Simulation summary

orthorhombic PdIrSi2 (No. 26) / HISS / volume: 14 Å³/atom
tetragonal K2Fr2OBr2 (No. 139) / rSCAN / volume: 37 Å³/atom
MgZn4Te4Se (I-4) / HSE06 (remark: doubtful: it includes the strain energy of another functional's geometry) / energy relative to the composition-weighted average of MgZn4Se5 and MgZn4Te5 in their I-4 forms: 18.06 meV/atom
rhombohedral SnBaNa2Br6 (No. 146) / PBEsol (remark: without LO-TO splitting) / ω_max(Γ): 157 cm^-1
monoclinic Lu2Se3 (No. 15) / HSE06 / volume: 27 Å³/atom
trigonal Al2Ga2AsSb3 (No. 156), +2% biaxial strain in the (11-20) plane / PBEsol / DOS near EF (about ±0.2 eV): 0.029 states/eV per atom / strain energy: 7.614 meV/atom / mean biaxial stress (tension positive): 2.203 GPa
cubic Cu2O (No. 224) / r²SCAN / volume: 13 Å³/atom [expt.: volume = 12.97 Å³/atom (diffraction)]
CuAu-ordered AlCuSe2 (No. 115), +0.8% uniaxial strain along [110] / rVV10 / lowest zone-centre optic mode frequency (negative when imaginary): 12.95 cm^-1
tetragonal Ag2Y3Ce (No. 123) / PBEsol / calculated VBM–CBM gap: 0.0 eV
LaSiAl3 (I4mm), on the lattice of LaGaAl3 / HSE06 / calculated VBM–CBM gap: 0.0 eV
tetragonal ZnMg2O3 (No. 129) / PET-OMat-S (machine-learned potential) / average lattice thermal conductivity at room temperature: 9.260 W m⁻¹ K⁻¹ / lattice thermal conductivity κ⊥ (normal to c) at room temperature: 9.826 W m⁻¹ K⁻¹ / c-axis lattice thermal conductivity at room temperature: 8.128 W m⁻¹ K⁻¹ / orientation-averaged phonon thermal conductivity at room temperature for isotopically pure material: 9.457 W m⁻¹ K⁻¹
trigonal HgCd2Mg3Te6 (No. 156) / r²SCAN0 / calculated Eg^dir: 2.197 eV
monoclinic SnCdCu2S2Se2 (No. 5), +1.5% biaxial strain in the (001) plane / HSE06 / volume: 23 Å³/atom
rhombohedral ZnCuMn3Hf (No. 160) / HSE06 / DOS near EF (about ±0.4 eV): 0.603 states/eV per atom / maximum zone-centre vibrational frequency of the computational cell: 352.8 cm^-1 / energy relative to the composition-weighted average of HfCu4Zn and HfMn4Zn in their F-43m forms: 22.37 meV/atom
rhombohedral Sn2Cu (No. 166), on the lattice of AuSn2 / r²SCAN+rVV10 / ρλ along the c-axis: 13.05 10⁻¹⁶ Ω m²
rhombohedral AlZn3Sc4 (No. 166) / PBEsol / DOS near EF (about ±0.2 eV): 0.805 states/eV per atom / G_VRH: 48.95 GPa / Young's modulus (Voigt–Reuss–Hill average): 122.8 GPa / elastic stiffness constant C11: 168.8 GPa / elastic stiffness constant C12: 50.34 GPa / elastic stiffness constant C13: 29.52 GPa
tetragonal CuPdSc2 (No. 123) / MACE-MPA-0 (machine-learned potential) / bulk modulus B: 88 GPa
orthorhombic ordered InTe0.5S0.5 (No. 31) / r²SCAN (remark: doubtful: it relaxed to a cell whose proportions differ from the given one's by over 8%) / volume: 30 Å³/atom
rhombohedral AlB3As4 (No. 160) / PBEsol / elastic stiffness constant C33: 268.0 GPa / elastic stiffness constant C44: 56.44 GPa / Poisson's ratio νH in the Hill approximation: 0.232 / theoretical Vickers hardness (Hv, empirical model): 10.70 GPa / longitudinal sound speed in the polycrystalline material: 6.542 km s⁻¹ / transverse wave speed cT in a polycrystalline solid: 3.865 km s⁻¹
monoclinic BiAsTe3 (No. 8) / r²SCAN+D3(BJ) / calculated VBM–CBM gap: 0.5 eV
tetragonal Ca2Na2PAs (No. 99) / r²SCAN / volume: 29 Å³/atom
tetragonal Ga2CdSc3 (No. 123) / HSEsol / calculated VBM–CBM gap: 0.0 eV
tetragonal ordered ZnS0.5Se0.5 (No. 122), -0.5% biaxial strain in the (110) plane / PBEsol / strain energy: 0.430 meV/atom / mean biaxial stress (tension positive): -0.666 GPa
NaLi2N9 (C2/m) / SevenNet-l3i5 (machine-learned potential) / bulk modulus B: 34 GPa